First-principles data

Bi2HfPt2Sr [R3m] was studied in r2SCAN+rVV10, where its electronic density of states near the Fermi level (within about 0.4 eV) equals 0.195 states/eV per atom.

A V(Ru)× center in C2Ru [Pmmn] (24 atoms per supercell) was studied in GGA-PBEsol, where its electronic density of states near the Fermi level (within about 0.4 eV) equals 0.482 states/eV per atom.

Within r2SCAN meta-GGA, L1₂-ordered AgPt3 is found to have an electronic density of states near the Fermi level (within about 0.4 eV) of 0.849 states/eV per atom.

Within PBE+D3(BJ), a Bi(Hf) center in HfTe2 [P-3m1] (site fraction 1/9) is found to have an electronic density of states near the Fermi level (within about 0.4 eV) of 0.272 states/eV per atom.

Within DFT-LDA, an Au(Sn)× center in ζ′-Au5Sn (24 atoms per supercell) is found to have an electronic density of states near the Fermi level (within about 0.4 eV) of 0.346 states/eV per atom.

Within r2SCAN meta-GGA, a neutral V-on-Si antisite in A15 V3Si [Pm-3n] (32-atom cell) is found to have an electronic density of states near the Fermi level (within about 0.4 eV) of 1.103 states/eV per atom.

A Bi(Co) center in CoNi2S4 [I4_1/amd] (site fraction 1/4) was studied in LAK (remark: doubtful), where its electronic density of states near the Fermi level (within about 0.4 eV) equals 0.461 states/eV per atom, its spin polarization P close to the Fermi level equals 2.87 %, its net magnetic moment of the simulation cell (spin only) equals 2.887 Bohr magnetons and its highest spin magnetic moment among all atomic sites equals 2.160 Bohr magnetons.

B2CoIr5Mg2 [P4/mbm] was studied in GGA-PBEsol, where its electronic density of states near the Fermi level (within about 0.4 eV) equals 0.570 states/eV per atom, its spin polarization P close to the Fermi level equals -26.57 % and its highest spin magnetic moment among all atomic sites equals 1.836 Bohr magnetons.

AlB2-type B2Cr was studied in GGA-PBE, where its electronic density of states near the Fermi level (within about 0.4 eV) equals 0.663 states/eV per atom and its highest spin magnetic moment among all atomic sites equals 1.314 Bohr magnetons. As measured, it has an ordered moment of 0.5 μB (hexagonal C32 (AlB2-type), single crystal, for Cr, neutron scattering).

Within GGA-PBE, a two-dimensional structure of LaLuTe6 is found to have an electronic density of states near the Fermi level (within about 0.4 eV) of 0.275 states/eV per atom.

Within GGA-PBEsol, Au5Sb [R32] (remark: doubtful) is found to have an electronic density of states near the Fermi level (within about 0.4 eV) of 0.298 states/eV per atom.

Hf substituting for W in WMoN2 [P-3m1] (1 in 9) was studied in GGA-PBEsol, where its electronic density of states near the Fermi level (within about 0.4 eV) equals 0.430 states/eV per atom.

Within PBE+D3(BJ), a V(Mg)× center in Au3Mg2 [P-3m1] (30 atoms per supercell) is found to have an electronic density of states near the Fermi level (within about 0.4 eV) of 0.310 states/eV per atom.

A Pt(Ni) center in Al2NiRu [Fm-3m] (site fraction 1/8) was studied in GGA-PBE, where its electronic density of states near the Fermi level (within about 0.4 eV) equals 0.368 states/eV per atom.

Within GGA-PBEsol, α-Ta is found to have an electronic density of states near the Fermi level (within about 0.4 eV) of 1.274 states/eV per atom, a Drude plasma energy ħω_p averaged over directions of 9.091 eV and a ρ0λ averaged over transport directions of 4.132 10⁻¹⁶ Ω m². Measurements on it find a plasma energy of 6.2 eV.

Within GGA-PBE, Co [Fm-3m] is found to have an electronic density of states near the Fermi level (within about 0.4 eV) of 1.115 states/eV per atom, a spin polarization P close to the Fermi level of -61.63 % and a highest spin magnetic moment among all atomic sites of 1.690 Bohr magnetons. Measurements on Co (cubic close-packed (fcc), nanocrystalline, Fm-3m) find an ordered moment of 1.8 μB (film, 21.6 nm, for Co, 300 K, SQUID magnetometry).

A neutral C vacancy in MoCrC2 [P63/mmc] (32-atom cell) was studied in GGA-PBEsol, where its electronic density of states near the Fermi level (within about 0.4 eV) equals 0.423 states/eV per atom.

orthorhombic PdSe2 was studied in optB88-vdW, where its electronic density of states near the Fermi level (within about 0.4 eV) equals 0.578 states/eV per atom.

A Pb(Ga) center in alpha-Ga (25% Pb-doped, under +2.4% (100) epitaxial strain) was studied in optB86b-vdW, where its electronic density of states near the Fermi level (within about 0.4 eV) equals 0.390 states/eV per atom.

CrMnSb2 [P-3m1] was studied in GGA-PBE, where its electronic density of states near the Fermi level (within about 0.4 eV) equals 0.617 states/eV per atom, its spin polarization P close to the Fermi level equals 10.11 % and its highest spin magnetic moment among all atomic sites equals 3.160 Bohr magnetons.

B3Nb2V [I4/mmm] was studied in DFT-LDA, where its electronic density of states near the Fermi level (within about 0.4 eV) equals 0.246 states/eV per atom, its G_Hill equals 158.4 GPa, its Young's modulus (Voigt–Reuss–Hill average) equals 393.5 GPa and its Γ-point frequency of the computational cell's topmost phonon branch equals 706.4 cm⁻¹.

Within LAK, Ru [Fm-3m] is found to have an electronic density of states near the Fermi level (within about 0.4 eV) of 1.087 states/eV per atom.

Ba3O9TaTi2 [P4/mmm] was studied in r2SCAN meta-GGA, where its electronic density of states near the Fermi level (within about 0.4 eV) equals 0.196 states/eV per atom.

Nb2Se8TiV [C2/m] was studied in vdW-DF-C09, where its electronic density of states near the Fermi level (within about 0.4 eV) equals 0.600 states/eV per atom, its spin polarization P close to the Fermi level equals 26.43 % and its highest spin magnetic moment among all atomic sites equals 1.504 Bohr magnetons.

A Cu(Au)× center in Al4AuCu [I422] (24 atoms per supercell) was studied in GGA-PBE, where its electronic density of states near the Fermi level (within about 0.4 eV) equals 0.335 states/eV per atom.

Within SCAN, C4Hf2MoSi [P3m1] is found to have an electronic density of states near the Fermi level (within about 0.4 eV) of 0.250 states/eV per atom.

Br3Cl3Ru2 [Amm2] was studied in DFT-LDA (remark: doubtful), where its electronic density of states near the Fermi level (within about 0.4 eV) equals 0.636 states/eV per atom.

Within LAK, C3NbTa2 [P-3m1] is found to have an electronic density of states near the Fermi level (within about 0.4 eV) of 0.296 states/eV per atom.

Within GGA-PBE, a neutral Co vacancy in 2H-BaCoO3 [P63/mmc] (30-atom cell) is found to have an electronic density of states near the Fermi level (within about 0.4 eV) of 0.457 states/eV per atom, a spin polarization P close to the Fermi level of -78.19 %, a net magnetic moment of the simulation cell (spin only) of 9 Bohr magnetons and a highest spin magnetic moment among all atomic sites of 1.334 Bohr magnetons.

Within r2SCAN meta-GGA, a neutral vanadium-on-niobium antisite defect (site 2 of 2) in Nb4Se8V [P6_3/mmc] (26 atoms per supercell) is found to have an electronic density of states near the Fermi level (within about 0.4 eV) of 0.337 states/eV per atom, a spin polarization P close to the Fermi level of 2.66 %, a net magnetic moment of the simulation cell (spin only) of 4.574 Bohr magnetons and a highest spin magnetic moment among all atomic sites of 1.787 Bohr magnetons.

Ge8MoNiTiW [Pm] was studied in GGA-PBE, where its electronic density of states near the Fermi level (within about 0.4 eV) equals 0.359 states/eV per atom and its enthalpy of mixing ΔH_mix from the Pm end members TiMo2NiGe8 and TiW2NiGe8 equals 0.758 meV/atom.

Within optB86b-vdW, Mo2S8TaW [Pmm2] is found to have an electronic density of states near the Fermi level (within about 0.4 eV) of 0.278 states/eV per atom.